Simulation summary

compound & space group & system & experiment & method & result \\
\hline
CdMgSeTe & Pmn21 & on the lattice of HgMgSeTe & - & r2SCAN & speed of sound (shear waves, polycrystal) 1.840 km s⁻¹; Debye temperature Θ$_{D}$ from the average sound velocity 196.2 K \\
Cr3Si-type triniobium aluminide & - & external pressure of 3 GPa & Nb3Al (Pm-3n) at ambient pressure: band gap 0 eV (a metal, no gap) & r2SCAN & calculated bandgap 0.00 eV \\
ordered HfSi$_{0.5}$Ge$_{1.5}$ & No. 5 & - & - & PET-OMAD-S (machine-learned potential) & incompressibility 122 GPa \\
Gd$_{2}$B$_{3}$C$_{2}$ & No. 65 & - & - & CHGNet 0.3.0 (machine-learned potential) & V/N 12.4 Å^3/atom \\